Calculated properties

formula, space group, system, observed, functional, formation energy [eV per atom]
Zn4Ga2TaSbN8, Pm, -, -, r2SCAN, -0.41
ordered CaTe0.2Se0.8, "R-3m, #166", -, -, r2SCAN+rVV10, -2.24
Ba2C3, C2/m, -, -, r2SCAN, -0.13
Y17Ga6CmO36, Cm, -, -, r2SCAN, -3.43
Cs1 Si1 Te2, "P4_2/nmc, #137", -, -, r2SCAN, -0.66
Hf4Ti2Os4Au3 intermetallic, "I4/mmm, #139", -, -, r2SCAN, -0.63
Be8 Hg30 Mg1 Se40 Tc1, "P1, #1", -, -, r2SCAN+rVV10, -0.36
iridium fluoride (IrF3), "Im-3, #204", -, Ir2F6 (R-3c): formation enthalpy -1013 kJ/mol (0 K), r2SCAN+rVV10, -1.49
Zn5InTe6, R3m, -, -, r2SCAN, -0.52
C1 Hf2 S2, "P-3m1, #164", -, -, r2SCAN, -1.42
Zr3V2Si3C, P63/mcm, -, -, PBEsol, -0.88
Ca1 S5 Si2, "I-42d, #122", -, -, r2SCAN, -1.15
Al23 Gd1 Ge5 O48 Ti1, "P1, #1", -, -, r2SCAN, -3.01
Co1 Cs1 P2 Se2 Zr3, "P3m1, #156", ISPIN = 1, -, r2SCAN, -1.43
Li31ZnO(CN2)15(OH), "Cm, #8", -, -, r2SCAN+rVV10, -0.81
RbYO2, P63/mmc, -, -, r2SCAN, -2.96
NaGeS2, P2/m, -, -, HSE06, -0.78
Cs2AuTl2In4, I4/mmm, -, -, PBEsol, -0.17
zirconium oxide (Zr36O37), "Amm2, #38", -, -, r2SCAN, -2.93
Cs4AuI3, Im-3m, -, -, r2SCAN+rVV10, -1.42
Pt2Sc2O7, C2/c, -, -, r2SCAN, -2.06
indium technetium oxide (In31TcO32), "P4mm, #99", -, -, r2SCAN, -1.51
B8 C8 Nd7 S3 Se1 Te1, "Aea2, #41", -, -, r2SCAN+rVV10, -0.99
calcium aluminum oxide (CaAl2O4), "P2_1/m, #11", -, "CaAl2O4 (P21/c): formation enthalpy -2327 kJ/mol, or -3.445 eV/atom (298 K)", r2SCAN, -3.31
SrSnF4, Pcca, -, -, r2SCAN+rVV10, -3.37
C1 N6 Ti4, "Immm, #71", -, -, r2SCAN, -1.35
Au1 Na23 O36 Si12, "P1, #1", -, -, HSE06, -2.38
ordered BeSe0.5S0.5, "Pmc2_1, #26", -, -, HSE06, -1.05
cesium lanthanum gold antimonide (CsLaAu2Sb2), "P6_3/mmc, #194", -, -, r2SCAN, -0.88
Ga2SiSe4, I222, -, -, r2SCAN+rVV10, -0.48
ordered Hf0.5Zr0.5OSe, "P2_1, #4", -, -, r2SCAN, -2.62
Lu15RuW8O48, P2, -, -, r2SCAN, -3.15